We ran PBEsol on GeHf2N4 (Pm) and found that its calculated energy gap is 1.3 eV.

We ran PBEsol on Al4Cu3Ni (Pmmm) (+2.4% [100] uniaxial strain) and found that its uniaxial normal stress (compression negative) is 1.139 GPa.

We ran r²SCAN on AgCu2Ni (F-43m) and found that its E_f is 0.2 eV/atom.

We ran PBEsol on GeSnTa2 (P3m1) and found that its ρ_calc is 10.46 g/cm^3, its nearest-neighbor distance averaged over all atoms is 2.677 Å, its unit-cell parameter a is 4.274 Å, its c-axis lattice parameter is 5.553 Å and its average distance from the Ta site to its 4 nearest neighbors is 2.761 Å.

We ran SevenNet-0 (machine-learned potential) on In2VCS (P-6m2) (remark: without LO-TO splitting) and found that its highest phonon wavenumber at q = 0 (without LO–TO splitting) is 489 cm-1.

We ran r²SCAN on GeHfO8Si2 (Pmmm) (under 5 GPa) and found that its effective mass of electrons is 0.53 m₀.

We ran PBE on O9Pb3SnTi2 (P4mm) and found that its mean atomic volume is 14 Å³ per atom.

In experiments on GeO2 (P42/mnm), the volume is 9.21 Å³/atom (diffraction). When rutile germanium(IV) oxide (initially in the rutile phase) is calculated with PBE, the mean atomic volume is 10 Å³ per atom.

We ran PBEsol on Mg2LaPd9 (R-3m) (on the lattice of Mg2LaNi9) and found that its density of electronic states g(E) within roughly 0.4 eV on either side of the Fermi level is 0.524 states/eV per atom.

We ran HSE06 on rhombohedral bismuth iron oxide (under 8 GPa) and found that its calculated energy gap is 3.3 eV.

We ran PBEsol on Mg3O4Zn (R-3m) (under 9 GPa) and found that its volumetric strain is -4.733 %.

We ran PET-MAD-S 1.6 (machine-learned potential) on Mo2N3Nb (P6_3/mmc) and found that its E_f is -0.7 eV/atom.

We ran PBEsol+D3(BJ) on Se (P3121) and found that its min. optical phonon freq. at Γ (imag. as negative) is 138.2 cm-1.

When BrKLaN (R3m) is calculated with PBEsol, the min. optical phonon freq. at Γ (imag. as negative) is 71.14 cm-1, the direction-averaged optical dielectric constant is 4.919, the n_avg (long-wavelength limit, mean over directions) is 2.218 and the Δn (ne − no) is -0.320.

We ran TPSS on TiV2MoN4 (P-3m1) (P-3m1 order with 18% unlike pairs) and found that its density of electronic states g(E) within roughly 0.4 eV on either side of the Fermi level is 0.323 states/eV per atom.

We ran PBEsol on an isolated sheet of SnO (tin(II) oxide) (biaxial in-plane strain ε = +4%) and found that its ionization potential (IP) is 5.3 eV.